Compound & Symmetry & System & Theory & Remark & Mean atomic volume [Å3/atom] & measured \\
\hline
tetragonal CoAg3 & I4/mmm, No. 139 & - & EAM (force field) & not the ground state & 15.6 & - \\
orthorhombic CuZnLi2Fr2Po4 & C222, No. 21 & - & r2SCAN & - & 34.0 & - \\
orthorhombic BeKN & Cmce, No. 64 & - & PBEsol & - & 13.5 & - \\
SrSn2As2 & C2/m & - & HSE06 & - & 28.0 & SrSn2As2 (R3m): volume 27.27 Å³/atom (diffraction) \\
trigonal Al3Ga2InAs6 & P3m1, No. 156 & (0001)-plane biaxial strain: +4.5% & PET-OMAD-S+D3(BJ) (machine-learned potential) & - & 24.6 & - \\
monoclinic Ir6TiHfSc4 & C2/m, No. 12 & (100)-plane biaxial strain: +0.5% & HSEsol & - & 16.1 & - \\
trigonal Zr5HfC3N3 & P3m1, No. 156 & - & r2SCAN & - & 12.5 & - \\
trigonal ZrSrP2O8 & P-3m1, No. 164 & - & PBEsol & - & 14.0 & - \\
trigonal Cu2MgBaP2 & P-3m1, No. 164 & - & LDA & - & 17.7 & - \\
tetragonal VGaO4 & I-4, No. 82 & - & mBEEF & - & 20.0 & - \\
Ca2Cu2AsSb & P-6m2 & - & r2SCAN & - & 21.6 & - \\
Zn3Se2Te & Imm2 & +3% biaxial strain in the (001) plane & r2SCAN & - & 25.2 & - \\